tetragonal Ba2VO4 [I4/mmm] was studied in HSE03 (remark: without LO-TO splitting), where its ω_max(Γ) equals 585 cm^-1. cubic LiRhIn2 [Fm-3m] was studied in WC (remark: without LO-TO splitting), where its ω_max(Γ) equals 342 cm^-1. Within PET-MAD-S 1.6 (machine-learned potential), Ca3SeTe2 [Immm] (remark: without LO-TO splitting) is found to have an ω_max(Γ) of 193 cm^-1. triclinic Li2InAlSeS3 [P1] (+1.6% biaxial strain in the (001) plane) was studied in DFT-PBEsol (remark: without LO-TO splitting), where its ω_max(Γ) equals 427 cm^-1. When unstrained SiC (3-layer polytype, F-43m) is measured, the highest zone-centre phonon is 795 cm⁻¹ (Raman). Within DFT-PBEsol, 2H-SiC [P63mc] (+3% shear strain between [1-100] and [0001]) (remark: without LO-TO splitting) is found to have an ω_max(Γ) of 826 cm^-1. hexagonal Ti4RuAlN2 [P-6m2] was studied in PET-MAD-S 1.6 (machine-learned potential) (remark: without LO-TO splitting), where its ω_max(Γ) equals 560 cm^-1. Within DFT-PBEsol, rhombohedral AuCu [R-3m] (remark: without LO-TO splitting) is found to have an ω_max(Γ) of 225 cm^-1. Within MACE-MPA-0 (machine-learned potential), tetragonal TiV5Sb2 [P-4m2] (remark: without LO-TO splitting) is found to have an ω_max(Γ) of 190 cm^-1. Within GFN1-xTB (tight binding), trigonal PbGe12Si3 [P3m1] (remark: without LO-TO splitting) is found to have an ω_max(Γ) of 311 cm^-1. Experiment gives unstrained Lu2C3N6 (R-3c) a highest zone-centre phonon of 2080 cm⁻¹ (infrared). Within DFT-PBEsol, rhombohedral Lu2C3N6 [R-3c] (+1.6% uniaxial strain along [1-100], other dimensions held) (remark: without LO-TO splitting) is found to have an ω_max(Γ) of 2233 cm^-1. Within PET-OMat-S (machine-learned potential), trigonal Al2NP [P3m1] (+1.6% biaxial strain in the (11-20) plane, other dimensions held) (remark: without LO-TO splitting) is found to have an ω_max(Γ) of 607 cm^-1. Within DFT (r2SCAN), cubic Gd3ScO [Pm-3m] (+2.4% biaxial strain in the (001) plane, other dimensions held) (remark: not the ground state; without LO-TO splitting) is found to have an ω_max(Γ) of 247 cm^-1. rhombohedral CsInS2 [R-3m] was studied in vdW-DF2 (remark: without LO-TO splitting), where its ω_max(Γ) equals 247 cm^-1. Within DFT (r2SCAN), trigonal RbMgSbI6 [P312] (at 6 GPa) (remark: without LO-TO splitting) is found to have an ω_max(Γ) of 262 cm^-1. Within SevenNet-l3i5 (machine-learned potential), cubic IrRhZnAl [F-43m] (-1.6% biaxial strain in the (110) plane) (remark: without LO-TO splitting) is found to have an ω_max(Γ) of 297 cm^-1. Within DFT (r2SCAN), monoclinic In2PSb [Cm] (remark: without LO-TO splitting) is found to have an ω_max(Γ) of 311 cm^-1. Within DFT (r2SCAN), monoclinic Rb2PbCd2Se4 [C2/m] (remark: without LO-TO splitting) is found to have an ω_max(Γ) of 200 cm^-1. orthorhombic Cs2Cu2Cl2IBr [Amm2] was studied in DFT-PBEsol (remark: without LO-TO splitting), where its ω_max(Γ) equals 253 cm^-1. Within DFT (LDA), cubic KNa2As [Fm-3m] (remark: without LO-TO splitting) is found to have an ω_max(Γ) of 167 cm^-1. tetragonal CaCo2Ge2 [I4/mmm] (on the lattice of BaCo2Ge2) was studied in MACE-MPA-0 (machine-learned potential) (remark: without LO-TO splitting), where its ω_max(Γ) equals 239 cm^-1. Within DFT-PBEsol, trigonal AgAlSe2 [P3m1] (remark: without LO-TO splitting) is found to have an ω_max(Γ) of 360 cm^-1. Within r²SCAN+D3(BJ)-ATM, monoclinic Rb2CuAgZn2Se4 [C2/m] (-2.4% uniaxial strain along [100]) (remark: without LO-TO splitting) is found to have an ω_max(Γ) of 316 cm^-1. monoclinic CsKScBiS4 [P2/m] was studied in DFT (r2SCAN) (remark: without LO-TO splitting), where its ω_max(Γ) equals 280 cm^-1. Within DFT (r2SCAN), tetragonal BiScO2S [P4mm] (remark: without LO-TO splitting) is found to have an ω_max(Γ) of 535 cm^-1. Within DFT (r2SCAN), cubic CaGa2O4 [Fd-3m] (remark: without LO-TO splitting) is found to have an ω_max(Γ) of 712 cm^-1. Within DFT (r2SCAN), Zr3GeO8 [I-42m] (+1.5% shear strain between [001] and [110]) (remark: without LO-TO splitting) is found to have an ω_max(Γ) of 764 cm^-1. Within DFT-PBEsol, chalcopyrite CuGaTe2 (+0.75% uniaxial strain along [001]) (remark: without LO-TO splitting) is found to have an ω_max(Γ) of 205 cm^-1. Within HISS, orthorhombic GeSi5C2 [Pmm2] (remark: without LO-TO splitting) is found to have an ω_max(Γ) of 727 cm^-1. stannite-type CuZn2InS4 was studied in DFT (r2SCAN) (remark: without LO-TO splitting), where its ω_max(Γ) equals 337 cm^-1. tetragonal LaCuAgGe2 [I-4m2] was studied in PET-OMat-S (machine-learned potential) (remark: without LO-TO splitting), where its ω_max(Γ) equals 231 cm^-1. Within DFT (r2SCAN), orthorhombic Mg2Pd2Al [Immm] (remark: without LO-TO splitting) is found to have an ω_max(Γ) of 371 cm^-1. TaZrC [P3m1] (on the lattice of HfZrC) was studied in DFT (r2SCAN) (remark: without LO-TO splitting), where its ω_max(Γ) equals 533 cm^-1.